Simulation summary

[vdW-DF-C09] Cd2Ir [Fm-3m], on the lattice of IrIn2: theoretical Eg = 0.00 eV
[DFT-r2SCAN] HgCa2F6 [Immm]: theoretical Eg = 3.68 eV
[DFT-PBEsol] GaInLi2Se4 [I-4], +2% uniaxial strain along [001]: total energy per atom referenced to zero strain = 0.740 meV atom⁻¹, uniaxial stress (+ tensile, − compressive) = 0.504 GPa
[DFT-PBEsol] Sn2AuIn2 [P3m1]: DOS within ~0.2 eV of EF = 0.419 states/eV per atom, intraband plasma frequency ωp (isotropic average) = 6.970 eV, bare in-plane plasma frequency ωp,ab = 6.995 eV, ωp ∥ c = 6.920 eV, orientation-averaged ρλ product = 11.08 10⁻¹⁶ Ω m², in-plane ρ0 × λ (⊥ c) = 11.22 10⁻¹⁶ Ω m²
[DFT-HSE06] Cr2Sr2OS2F2 [I4/mmm], at 12 GPa (remark: doubtful): theoretical Eg = 0.62 eV
[rVV10] MoSnW2S8 [P3m1]: enthalpy of formation = -0.66 eV per atom
[DFT-HSE06] HfO2 [Pa-3]: lowest Γ-point phonon frequency excluding acoustic modes (imaginary reported as negative) = -135.1 cm^-1
[r2SCAN+SOC] OsKF6 [R-3]: net spin moment = 0.37 Bohr magnetons per atom
[DFT-HSE06] wurtzite ZnS [P63mc]: theoretical Eg = 3.35 eV; vs experiment: band gap = 3.91 eV (2H, 2 K, gap at Gamma)
[PET-OMat-S (machine-learned potential)] Rh9Ta2Zr [P-3m1]: enthalpy of formation = -0.64 eV per atom
[DFT-PBEsol] Hg2Pb5S6Se [Imm2], on the lattice of Cd5Hg2S6Se (remark: doubtful: the gap is so narrow that the bands may be crossed or inverted): theoretical direct band gap = 0.239 eV
[SevenNet-0 (machine-learned potential)] Bi3In4Se [I-42m]: c44 = 9.07 GPa, highest Gamma-point phonon wavenumber of the calculated cell = 135.2 cm^-1, νH = 0.387, longitudinal sound speed in the polycrystalline material = 2.621 km/s, aggregate shear-wave velocity VS = 1.126 km/s, θD from the mean sound velocity = 112.3 K
[WC] CsZnTlCl4 [I4mm]: enthalpy of formation = -1.36 eV per atom
[MACE-MPA-0 (machine-learned potential)] MgScTiCSn [Pmmm], +1.5% uniaxial strain along [010]: volume per atom = 17.1 Å3/atom
[rVV10] As2OSeS [P1]: conduction-band effective mass = 0.23 m₀
[HSEsol] AlZnTa2 [Amm2], +3% biaxial strain in the (001) plane: volume per atom = 16.6 Å3/atom
[DFT-r2SCAN] ZrNiCdAl [P-6m2]: theoretical density = 6.976 g/cm3, mean NN distance = 2.648 Å, unit-cell parameter a = 4.335 Å, c lattice constant = 8.464 Å, average nearest-neighbor distance at the 11-coordinate Cd site = 2.828 Å
[DFT-r2SCAN] ordered GaSb0.625As0.375 [I-4m2]: theoretical density = 5.449 g/cm3, mean NN distance = 2.536 Å, unit-cell parameter a = 8.431 Å, c lattice constant = 11.93 Å, average distance between As and its 4 nearest neighbours = 2.512 Å, average distance between Sb and its 4 nearest neighbours = 2.626 Å
[r2SCAN+rVV10] Al4Ga2N5P [P3m1]: volume per atom = 12.0 Å3/atom
[DFT-PBEsol] Mn2CaP2 [P-3m1]: enthalpy of formation = -0.72 eV per atom
[HISS] TiHfBS [R3m]: DOS within ~0.2 eV of EF = 0.325 states/eV per atom, average band velocity magnitude at EF = 5.160 10⁵ m/s
[TM] In2Ni [I4/mcm] (remark: doubtful): DOS within ~0.2 eV of EF = 0.455 states/eV per atom
[PET-OMat-S (machine-learned potential)] MoRb2Cl4Br2 [I4/mmm]: volume per atom = 31.9 Å3/atom
[DD-RSH-CAM] BaS3 [Aea2]: theoretical Eg = 2.81 eV; vs experiment: BaS3 (P-421m): band gap = 2.51 eV (nanostructure, diffuse reflectance)
[DFT-HSE06] In2Pd3Ni [P-3m1], on the lattice of NiCu3In2: theoretical Eg = 0.00 eV
[DFT-HSE06] In2SeBr4 [I4/mmm]: enthalpy of formation = -0.48 eV per atom
[r2SCAN+rVV10] MnFr2I2Cl4 [I4/mmm], -1% biaxial strain in the (001) plane: highest spin moment of any atom = 3.489 Bohr magnetons, total energy per atom referenced to zero strain = 0.901 meV atom⁻¹, half-trace of the in-plane stress tensor (compression negative) = -0.451 GPa
[RPA@r2SCAN] Ta2SiC [Immm]: enthalpy of formation = -0.19 eV per atom
[PET-OMAD-S (machine-learned potential)] Ag3AsSe4 [P-43m], -2.4% biaxial strain in the (111) plane: volume per atom = 24.7 Å3/atom
[DFT (LDA)] Al2In5P7 [R3m] (remark: doubtful: it includes the strain energy of another functional's geometry): enthalpy of formation = -0.29 eV per atom
[DFT-PBEsol] Sc3MgO [Pmmm]: longitudinal sound speed in the polycrystalline material = 6.671 km/s, aggregate shear-wave velocity VS = 3.931 km/s, θD from the mean sound velocity = 494.0 K
[DFT-PBEsol] Pb3MgS2Se2 [Pmm2] (remark: doubtful: the gap is so narrow that the bands may be crossed or inverted): theoretical Eg = 0.04 eV